Calculated properties

PBEsol run on SrNi2Ge2 [I4/mmm] finished: a-axis lattice constant = 4.132 Å, lattice parameter c = 10.16 Å, density ρ = 6.705 g/cm³, mean nearest-neighbor separation = 2.530 Å, shortest interatomic distance = 2.351 Å [expt.: a = 4.16, c = 10.187 Å (ThCr2Si2-type body-centered tetragonal, X-ray powder diffraction)]
PBE+D3(BJ) run on rhombohedral CdPbTe2 [R3m] finished: a-axis lattice constant = 4.534 Å, lattice parameter c = 24.98 Å, density ρ = 6.437 g/cm³, mean nearest-neighbor separation = 2.885 Å, mean spacing of neighbouring layers = 8.328 Å
PBEsol run on antiperovskite CInLa3, S_C, 25% S-doped finished: a-axis lattice constant = 5.244 Å, mean dopant–neighbour distance over the 6 closest atoms = 2.777 Å, relative change in mean atomic volume = 4.651 %
r2SCAN run on MoS4Se2W2, 2D form finished: a-axis lattice constant = 3.230 Å, unit cell dimension b = 16.76 Å, mean nearest-neighbor separation = 2.431 Å, geometric thickness (center to center of the outermost atoms) = 3.357 Å, S–neighbour distance averaged over the 3 closest atoms = 2.411 Å
PBEsol run on trigonal ordered Sn0.2Si0.8C [P3m1] finished: a-axis lattice constant = 3.174 Å, lattice parameter c = 13.07 Å
r2SCAN+D3(BJ) run on ZrSnS4 [P3m1] finished: a-axis lattice constant = 3.665 Å, lattice parameter c = 11.85 Å
PBE+D3(BJ) run on hexagonal MoS2Se2Ta [P-6m2], -3% biaxial strain in the (0001) plane, indexed on the ordered cell finished: a-axis lattice constant = 3.186 Å, lattice parameter c = 12.48 Å
PBEsol run on MgCdF4 [Cmmm], under +1.5% of biaxial strain in the (010) plane ({110} on the underlying tetragonal axes) finished: a-axis lattice constant = 6.937 Å, unit cell dimension b = 7.060 Å, lattice parameter c = 3.290 Å
LDA run on tetragonal Cl3Mg2PSn [P4/mmm], S_P, 1-in-4 replacement finished: a-axis lattice constant = 5.348 Å, lattice parameter c = 5.449 Å, mean dopant–neighbour distance over the 6 closest atoms = 2.740 Å, relative change in mean atomic volume = 1.357 %
PBE run on rhombohedral ordered Mg0.5Zn0.5SnO3 [R3], Al_Zn, 1-in-4 replacement finished: a-axis lattice constant = 5.350 Å, lattice parameter c = 14.23 Å, mean dopant–neighbour distance over the 3 closest atoms = 1.943 Å, relative change in mean atomic volume = -0.508 %
PBE run on RuO2 [P42/mnm] finished: a-axis lattice constant = 4.526 Å, lattice parameter c = 3.120 Å [expt.: a = 4.51, c = 3.11 Å (tetragonal)]
r2SCAN+D3(BJ) run on β-bismuth monoiodide finished: a-axis lattice constant = 14.84 Å, unit cell dimension b = 4.374 Å, lattice parameter c = 10.62 Å, density ρ = 6.820 g/cm³, mean nearest-neighbor separation = 3.080 Å, angle between the a and c axes of the conventional cell = 108.4 degrees [expt.: a = 14.386, b = 4.43, c = 10.493 Å (on the paper's own axes)]